When aluminum antimonate in P6<sub>3</sub>mc, No. 186 is calculated with DFT-PBE, the volume is 24.1 Å3/atom. We ran DFT-PBEsol on Ni2AgSn in Fm-3m and found that its volume is 14.1 Å3/atom. We ran DFT-PBE on ordered W<sub>0.5</sub>Mo<sub>0.5</sub>Co<sub>3</sub> in P-6m2, No. 187 and found that its volume is 11.5 Å3/atom. We ran PET-OMat-S (machine-learned potential) on Mg<sub>3</sub>SSe<sub>2</sub> in I-4m2, No. 119 and found that its volume is 25.6 Å3/atom. When AlGaO<sub>3</sub> in Cm, No. 8 ((1,1) superlattice) is calculated with DFT-PBEsol, the volume is 13.8 Å3/atom. When ordered Si<sub>0.5</sub>Ge<sub>0.5</sub>S<sub>2</sub> in Pccm, No. 49 ((1,1) superlattice) is calculated with r2SCAN+D3(BJ), the volume is 25.1 Å3/atom. We ran SevenNet-l3i5+D3(BJ) (machine-learned potential) on W2S3Se in P3m1 and found that its volume is 18.0 Å3/atom. When AgCu<sub>2</sub>Sn in Pmm2, No. 25 is calculated with DFT-PBEsol, the volume is 15.4 Å3/atom. When CoNiCu in P3m1, No. 156 is calculated with EAM (force field), the volume is 11.3 Å3/atom. We ran DFT-PBEsol on MgCdSi<sub>2</sub>As<sub>2</sub>P<sub>2</sub> in C2, No. 5 ((1,1) superlattice) and found that its volume is 22.1 Å3/atom. When BaSrMoWO6 in P4/mmm (2 + 2 superlattice) is calculated with DFT-PBEsol, the volume is 12.8 Å3/atom. We ran DFT-PBE on A15 Nb<sub>3</sub>Ga in Pm-3n, No. 223 and found that its volume is 17.4 Å3/atom. When it is measured, the volume is 17.21 Å³/atom (diffraction).